DFT results

| compound | space group | case | theory | remark | result | experimental value |
|---|---|---|---|---|---|---|
| CdSb2Zn2 | #164 | - | PW91 | - | near-Fermi-level density of states (DOS, window half-width ≈ 0.2 eV) 0.260 states/eV per atom | - |
| zinc-blende indium phosphide | #216 | external pressure of 1.5 GPa | GFN1-xTB (tight binding) | - | volume 26.1 Å³ per atom | InP (F-43m) at ambient pressure: volume 25.41 Å³/atom (diffraction) |
| LiNi2Si | #225 | - | PBEsol | - | elastic stiffness coefficient c44 125.4 GPa; νH 0.315; longitudinal wave speed cL in a polycrystal 6.474 km/s; transverse sound velocity vt of the polycrystalline aggregate 3.367 km/s; θD^el 515.7 K | - |
| rock-salt sodium chloride | - | - | PBEsol | - | Tr(κL)/3 at room temperature 5.311 W/mK; Tr(κL)/3 at room temperature with zero isotopic mass variance 5.413 W/mK | thermal conductivity 7 W/(m K) (rock salt, 273 K) |
| Bi2Ni2ScY | #115 | - | PET-OMAD-S (machine-learned potential) | - | transverse sound velocity vt of the polycrystalline aggregate 2.461 km/s; θD^el 296.1 K | - |
| BInN2 | #115 | under biaxial strain of -1% in the (001) plane | PBEsol | - | elastic stiffness coefficient c33 454.5 GPa; elastic stiffness coefficient c44 119.3 GPa; strain energy 2.470 meV atom⁻¹; mean in-plane stress (negative in compression) -3.782 GPa; νH 0.285; longitudinal wave speed cL in a polycrystal 7.680 km/s | - |
| Cl4Cs3Rb | #221 | - | PBEsol | - | transverse sound velocity vt of the polycrystalline aggregate 1.468 km/s; θD^el 143.0 K | - |
| K2PdBr4 | P4/mmm | - | PBEsol | - | incompressibility 12 GPa | - |
| B2NP | #115 | - | PBEsol | - | heat of formation -0.38 eV atom⁻¹ | - |
| beta-lithium aluminide | #227 | external pressure of 10 GPa | r2SCAN | - | λ 0.179; electronic MFP λe (T = 300 K) 19.06 nm | - |
| anatase (titanium dioxide) | - | external pressure of 3 GPa | PET-OMAD-S (machine-learned potential) | - | volume 11.1 Å³ per atom | TiO2 (I41/amd) at ambient pressure: volume 11.36 Å³/atom (diffraction) |
| breithauptite (nickel antimonide) | #194 | - | PBEsol | - | near-Fermi-level density of states (DOS, window half-width ≈ 0.2 eV) 0.513 states/eV per atom; mean carrier speed at the Fermi energy 6.595 10⁵ m/s; GH 56.98 GPa; E_VRH 149.0 GPa; elastic stiffness coefficient c11 196.0 GPa; elastic stiffness coefficient c12 105.2 GPa | - |
| Hf2CN | P4/mmm | - | PET-OMAD-S (machine-learned potential) | - | GH 171.0 GPa; E_VRH 416.6 GPa; highest Γ-point phonon frequency of the simulation cell 589.4 cm-1; mixing enthalpy with respect to Fm-3m HfC and Fm-3m HfN -77.65 meV atom⁻¹; νH 0.218; longitudinal wave speed cL in a polycrystal 5.930 km/s | - |
| B2GaN2P | #119 | using the AlB2N2P cell parameters | PBE | - | harmonic average of the effective mass of holes over crystal directions 0.334 mₑ | - |
| AlBP2 | #160 | -0.8% [0001] uniaxial strain | PBEsol on HSE06 bands + spin-orbit coupling | - | mean electron mobility transverse to the applied stress at room temperature 435.1 cm²/(V s) | - |
| C3V2Zr | #139 | - | PBE | - | near-Fermi-level density of states (DOS, window half-width ≈ 0.2 eV) 0.557 states/eV per atom | - |
| MoNTa | #156 | - | PET-OMat-S (machine-learned potential) | - | incompressibility 247 GPa | - |
| HfVB2 | P4/mmm | - | PBE | - | near-Fermi-level density of states (DOS, window half-width ≈ 0.2 eV) 0.398 states/eV per atom; mean carrier speed at the Fermi energy 5.929 10⁵ m/s | - |
| AgAl5Ta2 | #123 | - | r2SCAN+D3(BJ) | - | near-Fermi-level density of states (DOS, window half-width ≈ 0.2 eV) 0.529 states/eV per atom | - |
| cristobalite-type BPO4 | I-4 | +3% biaxial strain in the (100) plane | PBE | - | effective mass of electrons 0.58 mₑ | - |
| marcasite-type FeSe2 | Pnnm | - | PBEsol | - | lattice parameter along the a axis 4.725 Å; b-axis lattice constant 5.694 Å; c-axis lattice parameter 3.549 Å; density 7.436 g/cm^3; mean nearest-neighbor separation 2.330 Å; shortest Se–X distance (X in the first shell) 2.330 Å | a = 4.783, b = 5.777, c = 3.579 Å (50 K, diffraction, on the paper's own axes), density 7.134 g/cm³ (ferroselite, 298 K, X-ray cell volume) |
| matlockite-type BaClF | - | external pressure of 6 GPa | PBEsol | - | lattice parameter along the a axis 4.214 Å; c-axis lattice parameter 6.970 Å; density 5.147 g/cm^3; mean nearest-neighbor separation 2.727 Å; shortest Cl–X distance (X in the first shell) 3.040 Å; longest Cl bond length in the first coordination shell 3.237 Å | BaClF (tetragonal, P4/nmm) at ambient pressure: density 4.51 g/cm³ (291 K); BaClF (PbFCl type, P4/nmm) at ambient pressure: a = 4.394 Å |
| AlInN2 | #160 | under biaxial strain of +0.5% in the (0001) plane | PBEsol | - | lattice parameter along the a axis 3.314 Å; c-axis lattice parameter 16.33 Å; density 5.444 g/cm^3; mean nearest-neighbor separation 1.954 Å; shortest Al–X distance (X in the first shell) 1.863 Å; longest Al bond length in the first coordination shell 1.991 Å | - |
| AlCuTi | #107 | - | r2SCAN | - | incompressibility 134 GPa | - |
| magnesite (MgCO3) | R-3c | - | MS2 | - | harmonic average of the effective mass of holes over crystal directions 3.155 mₑ | - |
| NaCl-type strontium sulfide | - | [001]–[110] shear strain: +1.5% | PBEsol | - | νH 0.233; longitudinal wave speed cL in a polycrystal 5.157 km/s; transverse sound velocity vt of the polycrystalline aggregate 3.042 km/s; θD^el 336.3 K | - |
| Al3BN4 | #8 | - | PBEsol | - | effective mass of electrons 0.46 mₑ | - |
| Lu2Na3S6Y | #12 | - | PBEsol | - | harmonic average of the effective mass of holes over crystal directions 0.499 mₑ; GH 33.58 GPa; E_VRH 82.50 GPa; highest Γ-point phonon frequency of the simulation cell 280.1 cm-1; mixing enthalpy with respect to R-3m NaYS2 and R-3m NaLuS2 0.809 meV atom⁻¹; νH 0.228 | - |
| fcc copper | - | external pressure of 16 GPa | PBEsol | - | λ 0.102; electronic MFP λe (T = 300 K) 47.38 nm | Cu (Fm-3m) at ambient pressure: electron–phonon coupling constant 0.08 (femtosecond pump-probe reflectivity) |
| CaScGeH | P3m1 | on the lattice of CaGaGeH | HSE06 | - | calculated VBM–CBM gap 1.11 eV | - |
| zinc-blende BP | F-43m | -1% uniaxial strain along [111] | HSE06 | - | calculated min. direct gap 4.271 eV | BP (F-43m): smallest direct gap 4.25 eV (film, photo- and electroreflectance) |
| B2 CuSc | #221 | - | PBE | doubtful | mean carrier speed at the Fermi energy 4.993 10⁵ m/s | - |